crystal, space group, case, method, remark, result, experiment
Ba8Bi8In8O48Sr7V, P1, -, PBEsol, the magnetic order is undecided, maximum local magnetic moment 0.11 Bohr magnetons; net magnetization 0.01 T; absolute spin polarisation at the Fermi level 11 %, -
NiO4Os, Cmmm, -, r2SCAN, -, atomic volume 10.2 Å3/atom, -
Cu8FeGa7O16, P1, -, HSEsol, -, atomic volume 11.5 Å3/atom, -
stannite CuInS4Zn2, I-42m, -, r2SCAN+rVV10, -, magnetic moment 0.00 μB/atom, -
(001)-oriented B8Rh8ScTh surface, P-4m2, -, RPBE, -, C adsorption energy (RPBE) 2.30 eV, -
(212)-oriented Al2ZnZr surface, P4/mmm, -, r2SCAN+rVV10, -, work function Φ 4.18 eV, -
Dy12Ge5S28, P1, -, HSE06, 4f levels left out, calculated band gap including spin-orbit coupling 1.89 eV, -
BeTe, F-43m, -, r2SCAN+rVV10, -, average surface energy γ_avg of the Wulff particle 0.59 J/m2; flatness of the Wulff construction 1; degree of elongation of the equilibrium particle shape 1; equilibrium crystal shape (ECS) sphericity Ψ 0.90; formation energy of a 5 nm nanoparticle -0.352 eV atom⁻¹, -
(021)-oriented CdInZr2 surface, Cmmm, -, RPBE, -, N adsorption energy (RPBE) -1.68 eV, -
(110)-oriented Be26PdSe27 surface, F-43m, -, r2SCAN, -, ionization potential (IP) 5.97 eV, -
(210)-oriented Mg4O16TaTi5 surface, P1, -, r2SCAN, -, surface energy σ 1.41 J/m2, -
SrPtSi3, I4mm, (112) surface, r2SCAN, -, surface energy σ 1.03 J/m2, -
AlCTa2, P63/mmc, -, LDA, -, shear modulus G 135 GPa; E-modulus 334 GPa, "shear modulus = 121 GPa (polycrystal, experiment), Young's modulus = 292 GPa (polycrystal, experiment)"
SbSc7Se5, Cmcm, -, r2SCAN+rVV10, the magnetic order is undecided, magnetic moment 0.07 μB/atom, -
LaO3Pt, Pbcm, -, r2SCAN, -, magnetic moment 0.00 μB/atom, -
GeHfTe3, Pnma, -, HSE06, -, calculated minimum vertical gap between the valence and conduction bands 0.55 eV, -
perovskite O3PrRh, -, -, r2SCAN, -, density ρ 7.85 g/cm³; decomposition energy (negative if stable) -68 meV/atom, -
Mg3Te2Se, Cmc21, -, DD-r2SCANH with spin-orbit coupling, -, calculated bandgap energy 3.97 eV, -
Ba2In2O5 (barium indium oxide), Pbam, -, HSE06, -, calculated bandgap energy 2.34 eV, "Ba2In2O5 (Ima2): optical gap = 2.94 eV (at an unstated temperature, by diffuse reflectance spectroscopy, on a polycrystal)"
CaY2BeO5, Pna21, -, r2SCAN, -, shear modulus G 88 GPa; E-modulus 223 GPa, -
LaO4TlZr, P4/nmm, -, r2SCAN+rVV10, -, density ρ 7.41 g/cm³; decomposition energy (negative if stable) 92 meV/atom; cohesive energy 6.48 eV atom⁻¹, -
Bi4O4Se3, P4/mmm, -, r2SCAN+rVV10, -, average surface energy γ_avg of the Wulff particle 0.61 J/m2; largest {hkl} Wulff area fraction 44 %; flatness of the Wulff construction 1.01; degree of elongation of the equilibrium particle shape 1; equilibrium crystal shape (ECS) sphericity Ψ 0.96; formation energy of a 5 nm nanoparticle -0.891 eV atom⁻¹, -
HfNZr, P-3m1, -, HSE06, -, calculated bandgap energy 0.00 eV, -
Ce2N3Ni, Immm, -, r2SCAN, -, atomic volume 13.2 Å3/atom, -